compound	space group	system	experiment	method	result
Sb1 Te2 Tl1	P-1	start: r²SCAN	-	GW (G0W0@r²SCAN)	calculated energy band gap 0.83 eV
Ge1 Li2 O5 Ti1	P-1	-	-	DFT-HSE06	calculated energy band gap 4.60 eV
B1 Be2	P-62m	-	B1 Be2 (Fm-3m): shear modulus = 130 GPa (ceramic, contains BeO and BeB2 impurities, some porosity)	DFT-PBE	shear modulus of elasticity 100 GPa; Young's modulus of elasticity 249 GPa
PmMg2Zn4	I4/mmm	-	-	DFT-r2SCAN	E_f -0.25 eV/atom
As1 Mn1 Na1	Pnma	-	As1 Mn1 Na1 (tetragonal Cu2Sb-type, P4/nmm): ordered moment = 4 μB (powder, for Mn, neutron diffraction)	r²SCAN+rVV10	maximum on-site magnetic moment 4.05 μB; saturation magnetization 0.00 T; energy of the lowest non-ferromagnetic order relative to the ferromagnetic state -310 meV per magnetic atom
As2 Mn4 Te1	R3m	-	-	r²SCAN+rVV10	mean atomic volume 21.2 Å³/atom
B2 Mo1 Ni2 Ti1	Pmn21	-	-	DFT-r2SCAN	magnetization M 0.00 μB per atom
Ca2 Co2 Ge5 V1	Ibam	-	-	DFT-r2SCAN	maximum on-site magnetic moment 1.66 μB; saturation magnetization 0.00 T; spin polarization ratio at the Fermi energy (absolute value) 0.0 %; energy of the lowest non-ferromagnetic order relative to the ferromagnetic state -84 meV per magnetic atom
MnF2	Aea2	-	-	a test of r²SCAN+U's magnetic order (no splitting calculated)	average altermagnetic spin splitting (HSE06) 0.000 eV
Eu1 Hf1 O3	I4/mcm	-	-	DFT-r2SCAN	crystal density 9.27 g/cm^3; energy above the convex hull of competing phases 14 meV per atom; cohesive energy (E_coh) 7.02 eV/atom
Be1 Mn2 O7 Si2	P-421m	-	-	r²SCAN+U+rVV10	E_f -2.70 eV/atom
CaHgO2	R-3m	-	-	an optimally tuned hybrid (PBE-based)	tuned short-range exact-exchange mixing parameter 24.5 %; spread of the Wannier function used for tuning 1.03 Å²